Benchmark for PbFe4As10O22 (P-1)

Density: calculated: r2SCAN+U+rVV10 4.66 g/cm³ | lab: 4.4 g/cm³ (ludlockite, measured specific gravity)
Volume: calculated: r2SCAN+U+rVV10 14.74 Å³/atom | lab: 15.02 Å³/atom (diffraction)